Calculated properties

SevenNet-0 (machine-learned potential) predicts that a sheet of TiSSe has a frequency of the lowest Γ-point optical mode (negative values denote imaginary frequencies) of 109.0 cm⁻¹.
PET-OMat-S (machine-learned potential) predicts that wurtzite CdSe [P63mc] (remark: without LO-TO splitting) has a highest optical phonon frequency at Γ of 174 cm⁻¹.
WC gives L10 FePd [P4/mmm] (FM state) a density of electronic states g(E) within roughly 0.4 eV on either side of the Fermi level of 0.737 states/eV per atom, a spin polarisation of the electronic states near the Fermi level of -58.54 % and a largest atomic spin magnetic moment of 2.889 μ_B. In the lab, FePd (P4/mmm) shows an ordered moment of 3.01 μB (for Fe, extrapolated from room temperature to 0 K, by neutron diffraction).
DFT (PBE) gives KLiAu$_{2}$ [P4/mmm] (at 2 GPa) a density of electronic states g(E) within roughly 0.2 eV on either side of the Fermi level of 0.229 states/eV per atom.
DFT (PBEsol) gives LaBiFe$_{2}$O$_{6}$ [R32] (ε$_{biax}$ = -1.6% in the (0001) plane) an average volume per atom of 11.0 Å³/atom.
PET-OMat-S (machine-learned potential) predicts that NbMo2 [P-3m1] has a frequency of the lowest Γ-point optical mode (negative values denote imaginary frequencies) of 197.0 cm⁻¹.
SCAN predicts that Si$_{3}$Ge$_{7}$ [R3m] has a calculated minimum direct band gap of 0.739 eV.
RPBE+D3 gives LiF (ε$_{biax}$ = +1% in the (001) plane) (remark: without LO-TO splitting) a highest optical phonon frequency at Γ of 275 cm⁻¹. In experiments on unstrained LiF (Fm-3m), the highest zone-centre phonon is 305.2 cm⁻¹.
SCAN predicts that Cd$_{2}$In [I4/mmm] has a density of electronic states g(E) within roughly 0.2 eV on either side of the Fermi level of 0.324 states/eV per atom and an average Fermi velocity of 12.49 10⁵ m/s.
DFT (PBEsol) gives CuIn5Se8 [F-43m] a density of electronic states g(E) within roughly 0.4 eV on either side of the Fermi level of 0.260 states/eV per atom.
PET-OMAD-S (machine-learned potential) predicts that AgCuO [Cmme] has an average volume per atom of 14.8 Å³/atom.
DFT (PBEsol) gives orthorhombic MgSiN$_{2}$ [Pna2$_{1}$] (ε$_{biax}$ = -3% in the (100) plane) a lattice parameter along the a axis of 5.400 angstrom, a b of 6.276 angstrom, a cell length c of 4.844 angstrom, a theoretical density of 3.253 g cm⁻³, a ⟨d$_{NN}$⟩ of 1.803 angstrom and a min. Si–1NN distance of 1.716 angstrom. In the lab, MgSiN2 (Pna21) shows a = 5.282, b = 6.459, c = 4.986 Å (293 K, powder XRD, on the paper's own axes). In the lab, unstrained MgSiN2 (Pna21) shows a density of 3.12 g/cm³ (X-ray density, X-ray powder diffraction).
DFT (PBE) gives Hg$_{2}$TeS [P$\bar{4}$m2] an average volume per atom of 31.9 Å³/atom.
DFT (PBEsol) gives SiSn [Imm2] (+1% uniaxial strain parallel to [100]) an average volume per atom of 27.0 Å³/atom.
DFT (PBE) predicts that GeSi$_{2}$O$_{6}$ [C222] (+2.4% (001) biaxial strain, out-of-plane dimension fixed) has a calculated minimum direct band gap of 4.436 eV.
DFT (r2SCAN) predicts that Heusler Rh$_{2}$CuSn (ε$_{biax}$ = +3.6% in the (001) plane) has a density of electronic states g(E) within roughly 0.2 eV on either side of the Fermi level of 0.351 states/eV per atom, an average Fermi velocity of 5.832 10⁵ m/s, a ΔE vs. the undeformed cell of 23.10 meV/atom and an average in-plane stress (tensile positive) of 7.414 GPa.